{"compound": "gamma-CuTi", "space_group": "P4/nmm, #129", "system": "+2% equibiaxial strain in (001)", "method": "PET-OMat-S (machine-learned potential)", "energy relative to the unstrained cell [meV/atom]": 6.089, "mean in-plane stress, positive in tension [GPa]": 3.468}
{"compound": "fluorite-type platinum dialuminide", "method": "LDA", "density of states within about 0.2 eV of the Fermi level [states/eV per atom]": 0.387, "mean Fermi velocity [10⁵ m/s]": 9.994}
{"compound": "antifluorite sodium oxide", "method": "GGA-PBEsol", "shear modulus (Hill average) [GPa]": 32.10, "Young's modulus (Hill average) [GPa]": 78.92, "elastic constant C11 [GPa]": 107.8, "elastic constant C12 [GPa]": 18.94, "elastic constant C44 [GPa]": 25.76}
{"compound": "IrRu2Nb", "space_group": "P4/mmm, #123", "method": "GGA-PBEsol", "resistivity at 300 K [μΩ cm]": 10.4}
{"compound": "cesium hexachloroplumbate(IV) (Cs2PbCl6)", "space_group": "Fm-3m, #225", "system": "-2.4% equibiaxial strain in (001)", "method": "PET-MAD-S 1.6+D3(BJ) (machine-learned potential)", "volume [Å³ per atom]": 30.5, "measured": "unstrained Cs2PbCl6 (Fm-3m): volume = 31.39 Å³/atom (diffraction)"}
{"compound": "Heusler AlPd2Hf", "system": "pressure: 16 GPa", "method": "LDA", "remark": "without LO-TO splitting", "highest zone-center phonon frequency [cm⁻¹]": 284}
{"compound": "Al2CuCo", "space_group": "Fm-3m, #225", "method": "EAM (force field)", "lowest optical phonon at the zone centre (negative if imaginary) [cm⁻¹]": 161.3}
{"compound": "cubic boron arsenide", "system": "pressure: 3 GPa", "method": "GW (G0W0 from PBE)", "calculated band gap [eV]": 1.76, "measured": "BAs (cubic, F-43m) at ambient pressure: band gap = 1.81 eV"}
{"compound": "niobium monoselenide (NbSe)", "space_group": "Pm-3m, #221", "method": "GGA-PBEsol", "Poisson's ratio (Hill average)": 0.328, "longitudinal speed of sound in a polycrystal [km/s]": 5.444, "transverse speed of sound in a polycrystal [km/s]": 2.753, "elastic Debye temperature [K]": 334.7}
{"compound": "GaBAs2", "space_group": "R3m, #160", "system": "+2.4% equibiaxial strain in (0001)", "method": "PET-OMat-S (machine-learned potential)", "volume [Å³ per atom]": 19.4}
{"compound": "SnCa", "space_group": "Cmcm, #63", "method": "LDA", "remark": "doubtful", "mean Fermi velocity [10⁵ m/s]": 3.742}
{"compound": "WTiN", "space_group": "P3m1, #156", "method": "WC", "volume [Å³ per atom]": 12.0}